DFT results

Calculations on perovskite YGaO3 (space group Pnma, No. 62) with HSE06 hybrid DFT yield a theoretical E_gap of 5.75 eV.
Calculations on monoclinic Ba2SiSe4 (space group P2_1/m, No. 11) with r2SCAN+rVV10 yield a theoretical E_gap of 2.76 eV.
Calculations on tetragonal Y2SiS (space group I4_1/amd, No. 141) with HSE06 hybrid DFT yield a theoretical E_gap of 0.00 eV.
Calculations on Cu2CdSnTe4 (space group I-4) with r2SCAN meta-GGA yield a theoretical E_gap of 0.00 eV.
With r2SCAN meta-GGA, we obtain for ZrV2Se4 (space group C2/m) a theoretical E_gap of 0.05 eV.
With HSE06 hybrid DFT, we obtain for monoclinic InNb3O9 (space group P2_1, No. 4) a theoretical E_gap of 4.48 eV.
Calculations on AuBi (space group P63/mmc) with HSE06 hybrid DFT yield a theoretical E_gap of 0.00 eV.
Calculations on tetragonal Sr2Zn3As2O2 (space group I4/mmm, No. 139) with r2SCAN meta-GGA yield a theoretical E_gap of 1.05 eV.
Calculations on trigonal CoAs2O6 (space group P-31m, No. 162) with r2SCAN+rVV10 yield a theoretical E_gap of 1.86 eV.
With HSE06 hybrid DFT, we obtain for monoclinic Li3Fe2CrO6 (space group C2/m, No. 12) a theoretical E_gap of 2.65 eV.
Calculations on triclinic Rb2BaCl6 (space group P-1, No. 2) with HSE06 hybrid DFT yield a theoretical E_gap of 3.90 eV.
With r2SCAN meta-GGA, we obtain for cubic Ba3Ir4In4 (space group I-43m, No. 217) a theoretical E_gap of 0.00 eV.
With r2SCANh, we obtain for trigonal Y8MgSc18N27 (space group P-3m1, No. 164) a theoretical E_gap of 0.00 eV.
Calculations on orthorhombic CdSnAsP (space group I2_12_12_1, No. 24) with HSE06 hybrid DFT yield a theoretical E_gap of 0.69 eV.
Calculations on cubic Bi3Al5O12 (space group Ia-3d, No. 230) with HSE06 hybrid DFT yield a theoretical E_gap of 4.38 eV.
With HSE06+D3, we obtain for rhombohedral CdZnSeS (space group R3m, No. 160) a theoretical E_gap of 2.29 eV. Measurements on Cd0.5Zn0.5S0.5Se0.5 (wurtzite, P63mc) find a band gap of 2.43 eV (film, 300 K, optical transmission).
With r2SCAN meta-GGA, we obtain for tetragonal Pd5GaP (space group P4/mmm, No. 123) a theoretical E_gap of 0.00 eV.
Calculations on Cu16NiGa15Se24S8 (space group P1) with r2SCAN meta-GGA yield a theoretical E_gap of 0.22 eV.
With r2SCAN+rVV10, we obtain for monoclinic TlHg3Se2 (space group C2/m, No. 12) a theoretical E_gap of 0.00 eV.
With HSEsol, we obtain for monoclinic Be8Si8Sb15Se (space group C2, No. 5) a theoretical E_gap of 0.00 eV.
With r2SCANh, we obtain for Cu16MgHg7Ge8S32 (space group Cm) a theoretical E_gap of 1.15 eV.
With HSE06 hybrid DFT, we obtain for In6MoO12 (space group R-3) a theoretical E_gap of 3.74 eV.
Calculations on monoclinic La4Mg3Rh2 (space group P2/m, No. 10) with r2SCAN meta-GGA yield a theoretical E_gap of 0.00 eV.
Calculations on YAg (space group Pm-3m) with r2SCAN meta-GGA yield a theoretical E_gap of 0.00 eV. In experiments on it, the band gap is 0 eV (B2 (CsCl type), a metal, no gap).